Crystal, Space group, System, Functional, Result, observed
rock-salt NaF, Fm-3m, -, GLLB-SC, calculated lowest direct bandgap 12.26 eV, band gap 11.5 eV
CdZnSeTe, #25, under biaxial strain of -1% in the (001) plane, DFT-PBE, calculated energy band gap 0.70 eV, -